Formula; Symmetry; Case; Theory; Remark; Result; measured
ScMn2AlC; P4/mmm; spins ferromagnetic; PBEsol; -; "density of states within about 0.4 eV of the Fermi level 0.741 states/eV per atom; spin polarisation near the Fermi level -13.19 %; shear modulus (Hill average) 87.27 GPa; Young's modulus (Hill average) 222.3 GPa; elastic constant C11 330.7 GPa; elastic constant C12 172.3 GPa"; -
CoAl (cobalt aluminide); #166; spins alternating (11-20) planes; LDA; -; "density of states within about 0.4 eV of the Fermi level 1.116 states/eV per atom; largest spin moment on one atom 0.000 μB"; -
MgCuAl4O8; #216; -; PW91; doubtful; "density of states within about 0.4 eV of the Fermi level 0.235 states/eV per atom; spin polarisation near the Fermi level -77.70 %"; -
HfZrCrN3; P3m1; +1.5% uniaxial strain along [1-100]; r2SCAN; -; "density of states within about 0.4 eV of the Fermi level 0.268 states/eV per atom; largest spin moment on one atom 2.309 μB"; -
ZrNb5N6; Cmmm; -; optB88-vdW; -; density of states within about 0.4 eV of the Fermi level 0.484 states/eV per atom; -
VMo2IrO8; #44; at 10 GPa; r2SCAN+SOC; -; density of states within about 0.4 eV of the Fermi level 0.324 states/eV per atom; -
Mg14SnSb; #38; +2.4% biaxial strain in the (001) plane, other dimensions held; PBEsol; -; "density of states within about 0.4 eV of the Fermi level 0.420 states/eV per atom; mean in-plane stress, positive in tension 2.088 GPa"; -
TaNbC2; #123; -; PBE; -; "density of states within about 0.4 eV of the Fermi level 0.343 states/eV per atom; energy relative to the R-3m order 2.111 meV/atom"; -
RuCo4Si10; R-3m; +3% uniaxial strain along [0001]; PBE; -; "density of states within about 0.4 eV of the Fermi level 0.364 states/eV per atom; energy relative to the unstrained cell 6.432 meV/atom; uniaxial stress, positive in tension 5.567 GPa"; -
HfZrNb4N6; #12; -; LDA; -; density of states within about 0.4 eV of the Fermi level 0.346 states/eV per atom; -
Nb4SSe7; #156; -1% biaxial strain in the (0001) plane; GFN1-xTB (tight binding); -; "density of states within about 0.4 eV of the Fermi level 1.054 states/eV per atom; energy relative to the unstrained cell 0.845 meV/atom; mean in-plane stress, positive in tension -1.102 GPa"; -
LaAu3Al7; #167; -; PBE; -; density of states within about 0.4 eV of the Fermi level 0.208 states/eV per atom; -
C14 HfOs2; -; -; revTPSS; -; density of states within about 0.4 eV of the Fermi level 0.870 states/eV per atom; -
Zr10AlGaSi6; #162; -; r2SCAN; -; density of states within about 0.4 eV of the Fermi level 0.553 states/eV per atom; -
Ti3Mo3Al2C4; #164; -; TPSS; doubtful: the average over energy may be far from the value at the Fermi level itself, and can even change the other way; density of states within about 0.4 eV of the Fermi level 0.449 states/eV per atom; -
WCo; #221; -; LDA (VWN); -; "density of states within about 0.4 eV of the Fermi level 1.587 states/eV per atom; largest spin moment on one atom 0.815 μB"; -
Rh5Ga2As; Pbam; +1.5% biaxial strain in the (100) plane; PBE; -; density of states within about 0.4 eV of the Fermi level 0.540 states/eV per atom; -
NbW3S2Se6; #8; -0.8% biaxial strain in the (001) plane; PBE+D3(BJ); doubtful: the average over energy may be far from the value at the Fermi level itself, and can even change the other way; density of states within about 0.4 eV of the Fermi level 0.270 states/eV per atom; -
MoReS2Se2; #6; -2.4% biaxial strain in the (001) plane; PBE; -; density of states within about 0.4 eV of the Fermi level 0.171 states/eV per atom; -
ScBAs2; #8; +1.5% biaxial strain in the (001) plane; PBE; -; density of states within about 0.4 eV of the Fermi level 0.255 states/eV per atom; -
LiCo3Fe3Ge4; #160; +1% biaxial strain in the (11-20) plane, other dimensions held; PBE; -; "density of states within about 0.4 eV of the Fermi level 0.862 states/eV per atom; spin polarisation near the Fermi level -34.76 %; largest spin moment on one atom 1.955 μB; energy relative to the unstrained cell 2.692 meV/atom; mean in-plane stress, positive in tension 3.337 GPa"; -
Na5LiSe6; #189; -; LDA; -; density of states within about 0.4 eV of the Fermi level 0.314 states/eV per atom; -
Fe5Co6Pt2Ni; P4mm; -1.5% uniaxial strain along [110]; PBEsol; -; "density of states within about 0.4 eV of the Fermi level 0.900 states/eV per atom; spin polarisation near the Fermi level -49.19 %; largest spin moment on one atom 2.729 μB; energy relative to the unstrained cell 1.860 meV/atom; uniaxial stress, positive in tension -3.235 GPa"; -
Hf6VSiC4; P-6m2; -; r2SCAN; -; "density of states within about 0.4 eV of the Fermi level 0.447 states/eV per atom; spin polarisation near the Fermi level 11.45 %; largest spin moment on one atom 1.818 μB"; -
NaVO2; #12; -; PBE; -; "density of states within about 0.4 eV of the Fermi level 0.547 states/eV per atom; highest zone-centre vibration of the computed cell 555.0 cm⁻¹; largest spin moment on one atom 1.334 μB"; ordered moment = 0.98 μB (powder, for V)
pyrite cobalt disulfide; -; at 4.5 GPa; r2SCAN; -; density of states within about 0.4 eV of the Fermi level 0.723 states/eV per atom; -
SnGeSe4; #164; +4.5% shear strain between [0001] and [1-100]; r2SCAN+rVV10; -; density of states within about 0.4 eV of the Fermi level 0.203 states/eV per atom; -
LaCrGe3; #194; no spin; LDA; -; density of states within about 0.4 eV of the Fermi level 0.659 states/eV per atom; -
ThReB4; #65; +2% biaxial strain in the (001) plane, other dimensions held; PBEsol; -; "density of states within about 0.4 eV of the Fermi level 0.305 states/eV per atom; energy relative to the unstrained cell 16.18 meV/atom; mean in-plane stress, positive in tension 11.27 GPa"; -
NbW3S6Se2; #156; -; PBE+D3(BJ); -; density of states within about 0.4 eV of the Fermi level 0.198 states/eV per atom; -
Fe8Co7Ni; P4/mmm; -; PBE; doubtful; "density of states within about 0.4 eV of the Fermi level 0.806 states/eV per atom; spin polarisation near the Fermi level -60.54 %"; -
HfNbV2O8; #3; spins ferromagnetic; r2SCAN; -; "density of states within about 0.4 eV of the Fermi level 0.324 states/eV per atom; spin polarisation near the Fermi level 99.98 %; largest spin moment on one atom 1.531 μB"; -